First-principles data

| formula | space group | measured | theory | atomic volume [A^3/atom] |
|---|---|---|---|---|
| NaMo₂O₂(PO₄)(P₂O₇) | P1̄, triclinic | volume 12.98 Å³/atom (diffraction) | r²SCAN+U | 13.4 |